* ordered Mg0.5Zn0.5O (space group C2/m, no. 12): GGA-PBEsol calculated minimum direct energy gap 1.975 eV [measured: Mg0.5Zn0.5O (alloy, P63mc): band gap = 4.5 eV (film)]